DFT results

compound; space group; system; theory; result; experimental value
NbZrGe2O8; P-4m2, No. 115; at 1.5 GPa; DFT-PBEsol; "lattice constant a 3.452 Å; lattice constant c 10.49 Å; density 6.075 g/cm³; mean distance to the nearest neighbour 1.945 Å; shortest distance from O to its first shell of neighbours 1.900 Å; longest distance from O to its first shell of neighbours 1.996 Å"; -
MnFeOS; R3m, No. 160; -; DFT-PBEsol; "lattice constant a 3.207 Å; lattice constant c 15.80 Å; density 5.621 g/cm³; mean distance to the nearest neighbour 2.203 Å"; -
VNbO4; Pc, No. 7; -; DFT-PBEsol; "lattice constant a 5.535 Å; lattice constant b 4.699 Å; lattice constant c 5.542 Å; density 5.314 g/cm³; mean distance to the nearest neighbour 1.933 Å; β of the conventional cell 115.7 °"; -
YCu3Se3; R-3; -; DFT-PBEsol; "lattice constant a 6.869 Å; lattice constant c 19.49 Å; density 6.460 g/cm³; mean distance to the nearest neighbour 2.458 Å"; YCu3Se3 (trigonal, Cu2Gd2/3Se2 type): density = 6.14 g/cm³ (X-ray)
CoCrO4; Cmcm, No. 63; -; DFT-PBEsol; "lattice constant a 5.393 Å; lattice constant b 7.918 Å; lattice constant c 5.852 Å; density 4.649 g/cm³; mean distance to the nearest neighbour 1.709 Å"; "a = 5.524, b = 8.308 Å (powder, X-ray diffraction, on the paper's own axes); CoCrO4 (phase not stated): density = 4 g/cm³ (298 K)"
ZrS2; P-3m1, No. 164; under biaxial strain of -0.75% in the (0001) plane; PBE+D3(BJ); "lattice constant a 3.606 Å; lattice constant c 5.733 Å; density 3.995 g/cm³; mean distance to the nearest neighbour 2.551 Å; shortest distance from S to its first shell of neighbours 2.551 Å; longest distance from S to its first shell of neighbours 2.551 Å"; "unstrained ZrS2 (CdI2 type, P-3m1): a = 3.68, c = 5.85 Å; unstrained ZrS2 (hexagonal, P-3m1): density = 3.82 g/cm³ (theoretical density)"
HfV3Si4; Pmm2; -2% biaxial strain in the (100) plane; DFT-PBE; "lattice constant a 3.259 Å; lattice constant b 7.713 Å; lattice constant c 4.552 Å; density 6.438 g/cm³; mean distance to the nearest neighbour 2.539 Å; shortest distance from V to its first shell of neighbours 2.489 Å"; -
Al4HfTiO10; Amm2, No. 38; under biaxial strain of -1.2% in the (001) plane; DFT (r2SCAN); "lattice constant a 9.793 Å; lattice constant b 3.566 Å; lattice constant c 9.517 Å; density 4.939 g/cm³; mean distance to the nearest neighbour 1.857 Å; shortest distance from O to its first shell of neighbours 1.802 Å"; -
Zr2PtNiSi4; Pm, No. 6; under biaxial strain of -2% in the (001) plane; DFT-PBE; "lattice constant a 5.200 Å; lattice constant b 3.896 Å; lattice constant c 5.928 Å; density 7.586 g/cm³; mean distance to the nearest neighbour 2.517 Å; shortest distance from Ni to its first shell of neighbours 2.415 Å"; -
Ga2AlBN4; Pm, No. 6; under biaxial strain of -2% in the (001) plane; DFT-PBEsol; "lattice constant a 4.186 Å; lattice constant b 2.931 Å; lattice constant c 6.088 Å; density 5.186 g/cm³; mean distance to the nearest neighbour 1.736 Å; shortest distance from N to its first shell of neighbours 1.570 Å"; -
CoCu3; R-3m; -; DFT-PBEsol; "lattice constant a 2.489 Å; lattice constant c 24.80 Å; density 9.347 g/cm³; mean distance to the nearest neighbour 2.489 Å"; -
Ge2STe; Cm, No. 8; under uniaxial strain of -4.5% in the [010] direction; DFT-PBEsol; "lattice constant a 7.202 Å; lattice constant b 3.802 Å; lattice constant c 6.882 Å; density 5.636 g/cm³; mean distance to the nearest neighbour 2.587 Å; shortest distance from Ge to its first shell of neighbours 2.516 Å"; -
cuprite Cu2O; -; under uniaxial strain of -1.5% in the [111] direction; DFT-PBEsol; "lattice constant a 4.248 Å; density 6.200 g/cm³; mean distance to the nearest neighbour 1.839 Å; shortest distance from Cu to its first shell of neighbours 1.839 Å; longest distance from Cu to its first shell of neighbours 1.840 Å; mean transverse strain 0.724 %"; "unstrained Cu2O (Pn-3m): density = 6 g/cm³ (293 to 298 K); unstrained Cu2O (cubic, Pn-3m): a = 4.26 Å"
LaLuAl2O6; I-42m, No. 121; under uniaxial strain of +1.2% in the [001] direction; DFT-PBE; "lattice constant a 5.272 Å; lattice constant c 7.653 Å; density 7.243 g/cm³; mean distance to the nearest neighbour 2.011 Å; shortest distance from Al to its first shell of neighbours 1.913 Å; longest distance from Al to its first shell of neighbours 1.916 Å"; -
Hf2TiNb2N5; Immm, No. 71; under biaxial strain of +1.5% in the (010) plane; DFT-PBEsol; "lattice constant a 3.156 Å; lattice constant b 4.373 Å; lattice constant c 15.76 Å; density 10.09 g/cm³; mean distance to the nearest neighbour 2.185 Å; shortest distance from Ti to its first shell of neighbours 2.177 Å"; -
GeSb2Se2Te2; -; 2D sheet; rVV10; "lattice constant a 4.176 Å; mean distance to the nearest neighbour 2.908 Å; height between the outermost atoms 11.03 Å; shortest distance from Te to its first shell of neighbours 3.013 Å; longest distance from Te to its first shell of neighbours 3.211 Å"; -